Computed values

Crystal & Space group & System & Theory & Mean atomic volume [Å³/atom] & measured \\
\hline
TaPd2Ni & No. 123 & - & vdW-DF2 & 15.9 & - \\
indium orthotantalate (InTaO4) & No. 109 & - & DFT-HSE06 & 12.3 & InTaO4 (P2/c): volume = 11.98 Å³/atom (diffraction) \\
NaK3ZrSe4 & No. 215 & - & DFT-PBEsol & 49.3 & - \\
CaMgPtGaO6 & No. 146 & - & DFT-PBEsol & 10.9 & - \\
HfPdGa & No. 187 & - & DFT-r2SCAN & 16.9 & HfPdGa (P-62c): volume = 16.99 Å³/atom (293 K, diffraction) \\
MgCuLa & P-62m & - & DFT-PBEsol & 23.8 & - \\
Rb2ZrClI2Br3 & Fmm2 & - & DFT-HSE06 & 38.9 & - \\
L10 CoPt & No. 123 & -2% [001] uniaxial strain & MEAM (force field) & 13.4 & unstrained CoPt (P4/mmm): volume = 13.34 Å³/atom (diffraction) \\